Q: What does r2SCAN give for Ti3GeN (#63)?
A: The heat of formation is -1.3 eV/atom.

Task: estimate the r2SCAN result for NiAs-type IrSn.
Answer: heat of formation -0.3 eV/atom

Task: estimate the LDA result for Mo2RhCu5 (#38) (remark: doubtful: it includes the strain energy of another functional's geometry).
Answer: heat of formation 0.3 eV/atom

Q: What does PET-MAD-S 1.6 (machine-learned potential) give for Ca3MgN (#221)?
A: The heat of formation is -0.5 eV/atom.

Q: What does TPSS give for Ba2CaIn2Sb4 (#12) (remark: doubtful: it includes the strain energy of another functional's geometry)?
A: The heat of formation is -0.8 eV/atom.

Q: What does MACE-MPA-0 (machine-learned potential) give for ordered Pd2Ge0.5Si0.5 (#123)?
A: The heat of formation is -0.5 eV/atom.

Task: estimate the r2SCAN result for Ce2IrPtSi2 (#44) (1 + 1 superlattice).
Answer: heat of formation -1.1 eV/atom

Task: estimate the RPA@r2SCAN result for NbVC2 (#59) (2 + 2 superlattice).
Answer: heat of formation -0.5 eV/atom

Q: What does r2SCAN give for Pb3SnO (Pm-3m)?
A: The heat of formation is -0.3 eV/atom.

Q: What does PET-OMat-S (machine-learned potential) give for MoRh2Ga (#139)?
A: The heat of formation is -0.3 eV/atom.

Task: estimate the PET-MAD-S 1.6 (machine-learned potential) result for Sr4Ag4AsPBi2 (P3m1) (2 + 2 superlattice).
Answer: heat of formation -0.8 eV/atom

Q: What does r2SCAN give for Pd3CuIn (#15)?
A: The heat of formation is -0.4 eV/atom.

Q: What does AM05 give for MoNi3Cu4 (#115) (remark: doubtful: it includes the strain energy of another functional's geometry)?
A: The heat of formation is 0.1 eV/atom.

Task: estimate the HSE06 result for USbSe (#129) (remark: doubtful: it includes the strain energy of another functional's geometry).
Answer: heat of formation -1.3 eV/atom

Task: estimate the HSE06 result for WC2 (#166).
Answer: heat of formation 1.1 eV/atom

Task: estimate the PBEsol result for Pd2CuNiIn4Bi2 (#156) (2 + 2 superlattice).
Answer: heat of formation -0.1 eV/atom

Q: What does LDA give for HfTaO4 (P2/m) (remark: doubtful: it includes the strain energy of another functional's geometry)?
A: The heat of formation is -3.2 eV/atom.

Q: What does SCAN give for SrNiSnGe2 (#107) (remark: doubtful: it includes the strain energy of another functional's geometry)?
A: The heat of formation is -0.5 eV/atom.

Q: What does r2SCAN give for Cu2GeSSe2 (Cmc21)?
A: The heat of formation is -0.3 eV/atom.

Task: estimate the PBEsol result for Li4ReWS6 (R-3) (1 + 1 superlattice).
Answer: heat of formation -0.8 eV/atom

Q: What does SG4 give for AgCuCdSnS4 (#82) (remark: doubtful: it includes the strain energy of another functional's geometry)?
A: The heat of formation is -0.3 eV/atom.

Q: What does HSE06 give for Zn4S2SeTe (I-4)?
A: The heat of formation is -0.8 eV/atom.

When MnCo2Sn (Fm-3m) is measured, the formation enthalpy is -62.41 kJ/mol (powder, 298 K, high-temperature direct synthesis calorimetry).
Task: estimate the r2SCAN result for MnCo2Sn (#123).
Answer: heat of formation -0.1 eV/atom

Task: estimate the rVV10 result for a 2D form of MnSeTe.
Answer: heat of formation -0.2 eV/atom